DFT results

[r²SCAN] HfZrGe2O8 (space group P422): V/N = 10 Å3/atom
[LDA] L10 PdAg: V/N = 15 Å3/atom
[GGA-PBE] CsI3 (space group Pnma): V/N = 53 Å3/atom; vs lab value: volume 47.45 Å³/atom (diffraction)
[MACE-MPA-0 (machine-learned potential)] magnesium (Mg) (space group Cmcm, #63): V/N = 23 Å3/atom; vs lab value: Mg (P63/mmc): volume 23.24 Å³/atom (diffraction)
[r²SCAN] potassium stannate (K2SnO3) (space group Pnma, #62): V/N = 17 Å3/atom; vs lab value: volume 17.66 Å³/atom (diffraction)
[GGA-PBE] Sn2Cu2AgAu3 (space group Pm, #6): V/N = 18 Å3/atom
[rev-vdW-DF2] Si3C5 (space group Cm, #8): V/N = 12 Å3/atom
[WC] BiScO3 (space group R3c, #161): V/N = 14 Å3/atom; vs lab value: BiScO3 (C2): volume 13.73 Å³/atom (diffraction)
[r²SCAN] TiTaNbHf2C5 (space group Imm2, #44): V/N = 11 Å3/atom
[optB88-vdW] Pt5La (space group P6/mmm, #191): V/N = 19 Å3/atom; vs lab value: volume 18.42 Å³/atom (diffraction)
[GGA-PBE] Ga3AlLu4O12 (space group R3, #146): V/N = 12 Å3/atom
[LDA] ordered In0.25Ga0.75Te (space group I-42m, #121): V/N = 27 Å3/atom